{"compound": "K2TeCl6", "space_group": "Fm-3m, cubic", "system": "keeping the Tl2TeCl6 lattice", "method": "LDA", "theoretical energy gap [eV]": 2.09}
{"compound": "tetragonal SnTiO3", "space_group": "P4mm", "method": "GGA-PBEsol", "total (electronic + ionic) dielectric constant": 66.8}
{"compound": "CdSnGe2O7", "space_group": "C2", "system": "-2.4% biaxial strain in the (001) plane, other dimensions held", "method": "GGA-PBE", "theoretical energy gap [eV]": 2.27}
{"compound": "ordered AlP0.5As0.5", "space_group": "Cc, monoclinic", "method": "PBE+D3(BJ)", "direction-averaged hole mass mh (harmonic mean) [m_e]": 0.293, "total energy with respect to the Cm-ordered phase [meV/atom]": 0.000}
{"compound": "LuNi4Sn", "space_group": "F-43m, cubic", "system": "ε_biax = -1% in the (001) plane", "method": "GGA-PBEsol", "density of states N(E) averaged over approximately EF ± 0.2 eV [states/eV per atom]": 0.834, "strain-induced change in total energy [meV/atom]": 1.763, "average in-plane stress (tensile positive) [GPa]": -2.064}
{"compound": "PbSi2CGe2", "space_group": "P3m1, trigonal", "system": "ε_biax = -1.6% in the (0001) plane", "method": "rVV10", "density of states N(E) averaged over approximately EF ± 0.2 eV [states/eV per atom]": 0.290, "average in-plane stress (tensile positive) [GPa]": -2.130}
{"compound": "MgCdTe2", "space_group": "P3m1", "system": "+3% uniaxial strain along [11-20]", "method": "PBE0@PBE", "theoretical energy gap [eV]": 2.80}
{"compound": "Ga2AlN3", "space_group": "P3m1", "system": "+0.8% biaxial strain in the (10-10) plane", "method": "PET-MAD-S 1.6 (machine-learned potential)", "strain-induced change in total energy [meV/atom]": 1.783, "average in-plane stress (tensile positive) [GPa]": 3.159}
{"compound": "CoNi2Fe3", "space_group": "P3m1, trigonal", "method": "PET-OMat-S (machine-learned potential)", "lowest zone-centre optic mode frequency (negative when imaginary) [cm-1]": 146.1}
{"compound": "zincblende BeSe", "system": "under uniaxial strain of -3.6% in the [111] direction, other dimensions fixed", "method": "PBE+D3(BJ)", "remark": "without LO-TO splitting", "top zone-centre optical mode [cm-1]": 558, "measured": "BeSe (F-43m): highest zone-centre phonon 501 cm⁻¹ (film, Raman scattering)"}
{"compound": "YSeH", "space_group": "P-6m2, hexagonal", "system": "uniaxial [11-20] strain of -2.4%", "method": "GW (G0W0@PBE)", "theoretical Eg (direct) [eV]": 2.858}
{"compound": "AlB5N3P3", "space_group": "P-6m2, hexagonal", "method": "GFN1-xTB (tight binding)", "remark": "doubtful: it relaxed to a cell whose proportions differ from the given one's by over 8%", "lowest zone-centre optic mode frequency (negative when imaginary) [cm-1]": -360.8}
{"compound": "L10 AuCu", "space_group": "P4/mmm", "method": "PET-OMat-S (machine-learned potential)", "remark": "without LO-TO splitting", "top zone-centre optical mode [cm-1]": 188}
{"compound": "SbVSe4", "space_group": "P63/mmc, hexagonal", "method": "PBE+D3(BJ)", "density of states N(E) averaged over approximately EF ± 0.4 eV [states/eV per atom]": 0.639, "spin polarisation of the electronic states near the Fermi level [%]": 41.79, "maximum spin magnetic moment on a single atom [μ_B]": 1.146}
{"compound": "Al3B3N4P2", "space_group": "P3m1, trigonal", "method": "TPSS", "remark": "doubtful: it includes the strain energy of another functional's geometry", "formation enthalpy [eV/atom]": -0.13}
{"compound": "HgTe", "space_group": "P3221, trigonal", "system": "at 0.5 GPa", "method": "AM05", "V/N [Å³ per atom]": 30.1, "measured": "HgTe (F-43m) at ambient pressure: volume 33.50 Å³/atom (diffraction)"}